open-framework elemental silicon (Si24) in Cmcm, +1.6% uniaxial strain along [001], other dimensions held
functional: PBEsol
remark: doubtful: the result may have an error that comes from the set-up or the analysis
mean electron mass: 0.28 m_e
observed: unstrained Si (Fd-3m): electron mass = 0.26 mₑ (a conductivity mass)